DFT results

At the DFT-PBEsol level, Sr3SeTe2 in P-3m1 shows a V/N of 34 A^3/atom.
At the DFT-r2SCAN level, ordered Sr₀.₅Ca₀.₅SnTeS in P2/m shows a V/N of 30 A^3/atom.
According to DFT-PBEsol, ordered Zn₀.₅Cd₀.₅Te in Cm has a V/N of 31 A^3/atom.
At the PET-OMAD-S (machine-learned potential) level, CaV₂O₆ in C2/m shows a V/N of 15 A^3/atom.
According to PET-OMat-S (machine-learned potential), W2IrNi in Pmm2 (-3% uniaxial strain along [100]) has a V/N of 14 A^3/atom.
At the MACE-MPA-0 (machine-learned potential) level, Lu₂AuZn in Pm shows a V/N of 22 A^3/atom.
At the r²SCAN+SOC level, AgZr₂Sn in I4/mmm shows a V/N of 21 A^3/atom.
When unstrained Ag2O3 (Fdd2) is measured, the volume is 12.36 Å³/atom (diffraction). According to SevenNet-l3i5+D3(BJ) (machine-learned potential), Ag₂O₃ in Fdd2 (ε_[001] = +3%, uniaxial) has a V/N of 13 A^3/atom.
At the DFT-PBEsol level, CaPbTi2O6 in Amm2 shows a V/N of 12 A^3/atom.
At the DFT-r2SCAN level, Be₃Zn₂O₅ in R3m shows a V/N of 9 A^3/atom.
At the DFT-HSE06 level, ordered Cd₀.₅Zn₀.₅SnAs₂ in I4̄ (at p = 3 GPa) shows a V/N of 26 A^3/atom.
At the BLYP level, La2Rh in Pnnm shows a V/N of 35 A^3/atom.
According to DFT-HSE06, BeCd₃Se₄ in I4̄2m has a V/N of 25 A^3/atom.
At the HSE06+D3 level, MgSiS₃ in R3̄ shows a V/N of 17 A^3/atom.
At the DFT-r2SCAN level, ordered Hf₀.₅Ti₀.₅Au in P4mm (at p = 10 GPa) shows a V/N of 17 A^3/atom.
At the SevenNet-l3i5 (machine-learned potential) level, PdMn₇ in Fm3̄m (ε_biax = -3% in the (001) plane) shows a V/N of 11 A^3/atom.